Simulation summary

With RPBE, we obtain for the barium lanthanum zinc oxide BaLa₂ZnO₅ in I4/mcm a volume of 16.2 Å³ per atom. Experiment gives BaLa2ZnO5 (I4/mcm) a volume of 15.37 Å³/atom (diffraction).

With r2SCANh, we obtain for NaCl-type potassium iodide a volume of 44.6 Å³ per atom. As measured, it has a volume of 43.78 Å³/atom (diffraction).

Calculations on Ag₂Nb(S₂)(P₂S₆) in Pnma (on the r2SCAN structure) with HSE yield a theoretical band gap of 2.65 eV.

Calculations on ζ-Fe2N-type vanadium hemicarbide with optB86b-vdW yield a formation energy of -0.53 eV per atom. Measurements on V2C (phase not stated) find a formation enthalpy of -147.4 kJ/mol.

Calculations on ZrB12 in Fm-3m with HSEsol yield an isotropic shear modulus of 222 GPa, an isotropic Young's modulus of 514 GPa, an isotropic Poisson's ratio of 0.158, an elastic constant C11 of 465 GPa, an elastic constant C12 of 143 GPa and an elastic constant C13 of 143 GPa. When it is measured, the C11 is 443 GPa (low-temperature measurement) and the C12 is 129 GPa (low-temperature measurement).

Calculations on paraelectric antimony sulphoiodide with GGA-PBEsol yield a bulk modulus of 18 GPa.

Calculations on gadolinium orthoaluminate perovskite with revPBE+D3 yield a lattice constant a of 5.314 Å, a lattice constant b of 7.448 Å and a lattice constant c of 5.247 Å. When it is measured, a = 5.29, b = 7.44, c = 5.25 Å (powder XRD, on the paper's own axes).

With GGA-PBEsol, we obtain for Lu in P63/mmc a longitudinal speed of sound of 3.05 km/s, a transverse speed of sound of 1.84 km/s and a Debye temperature of 200 K. As measured, it has a longitudinal speed of sound of 2.765 km/s (293 K), a transverse speed of sound of 1.574 km/s (293 K) and a Debye temperature of 184 K (hcp, from elastic constants).

Calculations on C15 LaPt₂ with vdW-DF2 yield a formation energy of -1.13 eV per atom.

Calculations on Sc5Ge3 in P63/mcm with B3LYP yield a lattice constant a of 7.971 Å and a lattice constant c of 5.967 Å. Experiment gives it a = 7.94, c = 5.88 Å (hexagonal).

Calculations on D022 TaAl3 in I4/mmm with GGA-PBE yield a lattice constant a of 3.858 Å and a lattice constant c of 8.566 Å. As measured, it has a = 3.841, c = 8.54 Å (293 K, diffraction).

Calculations on the barium mercury sulfide BaHgS₂ in Pmc2₁ (on the r2SCAN+rVV10 structure) with CAM-B3LYP yield a theoretical least direct gap of 4.59 eV.

With optB88-vdW, we obtain for NaTl-type lithium aluminide a volume of 16.0 Å³ per atom.

Calculations on jeppeite (K2Ti6O13) in C2/m with SCAN yield a lattice constant a of 15.572 Å, a lattice constant b of 3.779 Å, a lattice constant c of 9.126 Å and a cell angle β of 99.84 degrees.

Calculations on rock-salt RbI in Fm-3m with RPBE yield a TO phonon at Γ of 52.1 cm⁻¹. In the lab, RbI (Fm-3m) shows a zone-centre TO phonon of 75.9 cm⁻¹ (NaCl structure, hyper-Raman).

With BLYP, we obtain for lithium calcium aluminium fluoride in P-31c a lattice constant a of 5.105 Å and a lattice constant c of 9.809 Å. When it is measured, a = 5.008, c = 9.643 Å.

Calculations on the titanium nickel oxide Ti₄Ni₂O in Fd-3m with BEEF-vdW yield an elastic constant C33 of 265 GPa, an elastic constant C44 of 71.0 GPa and an elastic constant C66 of 71.0 GPa.

With r2SCAN+rVV10, Reuss's bound, as under hydrostatic pressure, we obtain for stibnite-type bismuth sulphide a bulk modulus of 34 GPa. As measured, it has a bulk modulus of 36.6 GPa (pressure-volume equation of state).

With rev-vdW-DF2, we obtain for the Ni-Ti-In compound Ni₂TiIn in Fm-3m a spin moment of Ni of 0.00 μB and a spin moment of Ti of 0.00 μB.

With BEEF-vdW, we obtain for Cs₃Bi₂I₆Cl₃ in P-3m1 a formation energy of -1.23 eV per atom.

Calculations on monoclinic hafnium(IV) oxide with BEEF-vdW yield a formation energy of -3.50 eV per atom. Experiment gives it a formation enthalpy of -1117.6 kJ/mol, or -3.861 eV/atom (monoclinic, 298 K, combustion calorimetry).

Calculations on strontium tetraborate in Pmn2₁ with MS2 yield a lattice constant a of 10.708 Å, a lattice constant b of 4.419 Å and a lattice constant c of 4.229 Å. In the lab, it shows a = 10.724, b = 4.447, c = 4.239 Å (diffraction, on the paper's own axes).

Calculations on the lutetium nickel carbide LuNiC₂ in Amm2 with RPBE yield a lattice constant a of 3.519 Å, a lattice constant b of 4.520 Å and a lattice constant c of 6.002 Å. Measurements on LuNiC2 (Amm2) find a = 3.45, b = 4.479, c = 5.986 Å (295 K, powder X-ray diffraction, on the paper's own axes).

Calculations on fluorite-type LaH2 in Fm-3m with GGA-PBEsol yield a formation energy of -0.67 eV per atom. As measured, LaH2 (Fm-3m) has a formation enthalpy of -49.7 kcal/mol (dissociation pressure).